When BiSe2 (bismuth diselenide) (R-3m) is calculated with OFR2, the calculated band gap is 0.00 eV. When Pb2UP2O10 (C2/m) is calculated with GGA-PBEsol, the calculated band gap is 2.36 eV. We ran PBEsol+DMFT on Co1 Fe1 Ti1 V1 (F-43m) ((001)-plane biaxial strain: +1.6%, cell clamped out of plane) and found that its calculated band gap is 0.00 eV. We ran HSE on Ge2 Ir1 La1 Mg1 (C2) and found that its calculated band gap is 0.00 eV. We ran M06-SX on SrO2 (C2/c) (+1.5% shear strain between [010] and [001]) and found that its calculated band gap is 5.57 eV. We ran SCAN0 on C6H4BrNO (P2_1/c) (at 2 GPa) and found that its calculated band gap is 4.95 eV. When C8H5IN4 (P-1) (at 3 GPa) is calculated with DD-RSH-CAM, the calculated band gap is 4.49 eV. When Cl2 O1 Zn2 (Fddd) is calculated with r²SCAN, the calculated band gap is 2.97 eV. We ran HSEsol on Hg1 Mg2 S1 Se3 Zn1 (Pm) (at 2 GPa) and found that its calculated band gap is 1.83 eV. We ran HSE on Ge4 S1 Se4 Sr1 (Immm) and found that its calculated band gap is 0.95 eV. When Zr2Hf4TaMoGe4 (I4mm) is calculated with GGA-PBEsol, the calculated band gap is 0.00 eV. We ran rev-vdW-DF2 on Bi3 In1 S6 (R3m) and found that its calculated band gap is 0.72 eV. When Cu4 P3 Sr1 (P4/mmm) is calculated with HSE, the calculated band gap is 0.00 eV. We ran HSEsol+SOC on Ca1 Cu2 Sn2 (Cmcm) and found that its calculated band gap is 0.00 eV. We ran HSE on Cl1 F1 Na1 (I4/mmm) ((110)-plane biaxial strain: +0.8%) and found that its calculated band gap is 3.62 eV. We ran HSE06@PBE on AlGaN2 (P3m1) (-2.4% uniaxial strain along [0001]) and found that its calculated band gap is 4.31 eV. We ran r²SCAN on Zr8Nb (I4/mmm) and found that its calculated band gap is 0.00 eV. We ran B3PW91 on S7 Sn1 Y4 (P-3m1) (at 1 GPa) and found that its calculated band gap is 2.50 eV. When CuNCO (Cm) is calculated with r²SCAN, the calculated band gap is 2.46 eV. We ran HSE on Ga3 Pt5 (Pbam) (uniaxial strain ε = -3% along [001]) and found that its calculated band gap is 0.00 eV. When Nb2MoReSe8 (P3m1) is calculated with r2SCAN+rVV10, the calculated band gap is 0.00 eV. We ran WC on Pb3SnSe3Te (Amm2) (-1% biaxial strain in the (001) plane) and found that its calculated band gap is 0.00 eV. We ran LAK on Au1 Cu1 Pt1 Sc1 (Pmmm) ((001)-plane biaxial strain: +0.75%) and found that its calculated band gap is 0.00 eV. When CdSe (I-43m) is calculated with GGA-PBEsol, the calculated band gap is 1.01 eV. Measurements on CdSe (phase not stated) find a band gap of 1.74 eV (direct, approximate). When Co1 La1 Si1 (P4/nmm) is calculated with PBEsol+SOC, the calculated band gap is 0.00 eV. When C10H24P2O4 (C2/m) is calculated with RS-DDH, the calculated band gap is 6.82 eV. We ran GW (G0W0 from r2SCAN) on Se4 Te1 Zr1 (C2/m) ((100)-plane biaxial strain: -1.5%) and found that its calculated band gap is 1.04 eV. When scheelite-type scandium orthovanadate (I4_1/a) ((001)-plane biaxial strain: -1%) is calculated with r²SCAN, the calculated band gap is 2.75 eV. When unstrained ScVO4 (I41/amd) is measured, the optical gap is 3.49 eV (77 K, lowest band of the luminescence excitation spectrum). When N3 Ta1 Zn2 (C2/m) is calculated with HSE, the calculated band gap is 2.08 eV. In experiments on N3 Ta1 Zn2 (alloy, P63mc), the band gap is 2.4 eV (film, UV-Vis absorption). When Br5 Cl1 Cr1 Cs2 (I4mm) ((001)-plane biaxial strain: +1.2%) is calculated with PBEsol+DMFT, the calculated band gap is 0.00 eV. We ran vdW-DF3-opt2 on C12H16NiO2S8 (P-1) (at 2 GPa) and found that its calculated band gap is 0.53 eV. We ran evGW@r2SCAN on ordered Zr0.75Ti0.25O2 (P-43m) (at 2.5 GPa) and found that its calculated band gap is 6.20 eV.